Simulation summary

Formula & Symmetry & System & Functional & Remark & Result & measured \\
\hline
BIBO (BiB3O6) & - & - & HSEsol & - & calculated band gap 5.3 eV & band gap = 4.55 eV (single crystal) \\
SrLaMgRuO6 & Pc & - & HSE06 & - & free path beyond which half of the heat is carried at 300 K by the Boltzmann equation in HSE06 56.6 nm; share of the heat-carrying phonons' scattering that is by four-phonon collisions at 300 K by the Boltzmann equation in HSE06 6.0 % & - \\
Ag1 Cu2 P1 S4 & Pmn21 & - & r²SCAN+rVV10 & - & shear modulus 27 GPa; Young's modulus 74 GPa & - \\
wurtzite ZnS & - & - & G0W0 from r²SCAN (with r²SCAN's spin-orbit coupling added) & - & calculated least direct gap by G0W0 with spin-orbit coupling 3.75 eV; calculated excess of the least direct gap over the band gap by G0W0 with spin-orbit coupling 0.00 eV & - \\
Ti4TaC4 & C2/m & (001) surface & r2SCAN & - & work function 3.1 eV & - \\
Ga6 Mo1 O12 & R-3 & - & Boltzmann equation in r²SCAN & - & share of the lattice thermal conductivity that is tunnelling between modes at 300 K by the Boltzmann equation in r2SCAN 37.55 %; ratio of the best direction's lattice thermal conductivity to the worst's at 300 K by the Boltzmann equation in r2SCAN 1.01; lattice thermal conductivity in its worst direction at 300 K by the Boltzmann equation in r2SCAN 2.96 W/(m K); mean width of the phonons, as a share of their frequency, at 300 K by the Boltzmann equation in r2SCAN 6.25 %; mean lattice thermal conductivity in r2SCAN at 300 K 2.97 W/(m K) & - \\
chalcopyrite BeSnP2 & - & - & r2SCAN & - & lattice thermal conductivity in its best direction at 300 K by the Boltzmann equation in r2SCAN 36.95 W/(m K) & - \\
As1 Ca1 Rb1 & P63/mmc & - & r²SCAN+rVV10 & - & volume 28 Å³/atom & - \\
cubic double perovskite Ba2MgWO6 & - & - & r2SCAN & - & lattice thermal conductivity along a at 300 K by the Boltzmann equation in r2SCAN 7.60 W/(m K); lattice thermal conductivity along b at 300 K by the Boltzmann equation in r2SCAN 7.60 W/(m K); lattice thermal conductivity along c at 300 K by the Boltzmann equation in r2SCAN 7.60 W/(m K); free path beyond which half of the heat is carried at 300 K by the Boltzmann equation in r2SCAN 37.9 nm; mean lattice thermal conductivity with one isotope of each element at 300 K by the Boltzmann equation in r2SCAN 7.68 W/(m K); share of the heat-carrying phonons' scattering that is by four-phonon collisions at 300 K by the Boltzmann equation in r2SCAN 6.4 % & - \\
OsSi2 & Cmce & - & r2SCAN & - & energy of formation -0.5 eV/atom & formation enthalpy = -24.6 kcal/mol (298 K) \\
Ir1 Mn1 O4 & I41md & - & HSE06 & without scattering by spins & lattice thermal conductivity along a at 300 K by the Boltzmann equation in HSE06 50.39 W/(m K); lattice thermal conductivity along b at 300 K by the Boltzmann equation in HSE06 50.39 W/(m K); lattice thermal conductivity along c at 300 K by the Boltzmann equation in HSE06 62.34 W/(m K); mean lattice thermal conductivity with one isotope of each element at 300 K by the Boltzmann equation in HSE06 54.74 W/(m K); lattice thermal conductivity in its best direction at 300 K by the Boltzmann equation in HSE06 62.34 W/(m K) & - \\
In4 Se3 & Pnnm & - & r2SCAN & - & electronic permittivity by r2SCAN 12.97 & - \\
Ga2TeS2 & I41md & temperature: 300, mass of: Te, mass: 32.1 & Boltzmann equation in r²SCAN, with Te's mass set to 32.1 & - & mean lattice thermal conductivity at 300 K by the Boltzmann equation in r2SCAN, with one element's mass changed 6.19 W/(m K); lattice thermal conductivity in its best direction at 300 K by the Boltzmann equation in r2SCAN, with one element's mass changed 6.36 W/(m K); lattice thermal conductivity in its worst direction at 300 K by the Boltzmann equation in r2SCAN, with one element's mass changed 5.86 W/(m K); ratio of the best direction's lattice thermal conductivity to the worst's at 300 K by the Boltzmann equation in r2SCAN, with one element's mass changed 1.08; mean lattice thermal conductivity with one isotope of each element at 300 K by the Boltzmann equation in r2SCAN, with one element's mass changed 6.30 W/(m K); mean width of the phonons, as a share of their frequency, at 300 K by the Boltzmann equation in r2SCAN, with one element's mass changed 0.90 % & - \\
Mg1 Pd3 Y2 & P4/mmm & - & r²SCAN, with independent particles & - & film's extinction coefficient k at 365 nm 1.74; film's refractive index n at 365 nm 1.93 & - \\
Mg3Al2Se6 & R3 & - & r²SCAN+rVV10 & - & volume 26 Å³/atom & - \\
TiWNi6 & P-6m2 & - & r2SCAN & - & density 10.56 g/cm³; energy above competing phases 23 meV/atom; cohesive energy 5.30 eV/atom; states at Fermi level 0.40 per eV per atom & - \\
Sr2Cu2In & Immm & - & linear response in r²SCAN & - & electron-phonon coupling λ 0.34 & - \\
Al1 B2 In1 O6 & R-3 & - & r²SCAN, harmonic & - & lowest optical phonon at Γ (negative if imaginary) by r2SCAN 200 cm⁻¹; highest phonon at Γ without the LO shift by r2SCAN 1258 cm⁻¹; lowest phonon among the waves that double the cell (negative if imaginary) by r2SCAN 124 cm⁻¹; most imaginary phonon (negative, or 0 if there is none) by r2SCAN 0 cm⁻¹; top of the phonon spectrum by r2SCAN 1422 cm⁻¹; mean phonon frequency by r2SCAN 571 cm⁻¹ & - \\
Ca1 Cu4 P3 & P4/mmm & - & r2SCAN & - & volume 15 Å³/atom & - \\
Cu2 S1 Si1 Te3 Zn1 & P1 & - & r²SCAN+rVV10 & - & energy of formation -0.3 eV/atom & - \\
As1 La1 P4 & P21/m & - & strained cells' stresses (r²SCAN) & - & longitudinal modulus, as AMSET was given it 100 GPa & - \\
TlTaSe3 & Pnma & - & r²SCAN+rVV10 & - & shear modulus 17 GPa; Young's modulus 44 GPa & - \\
Al1 N1 & - & - & r²SCAN with independent particles and HSE06's gap, at long wavelengths & - & long-wave birefringence by independent particles 0.036; long-wave refractive index by independent particles 1.99 & refractive index = 2.1 (infrared) \\
calcium ferrite-type MgAl2O4 & Pnma & - & PBEsol, at 300 K with vibrations & - & volume at 300 K with vibrations by PBEsol 8.74 Å³ per atom & MgAl2O4 (Fd-3m): volume = 9.87 Å³/atom (diffraction) \\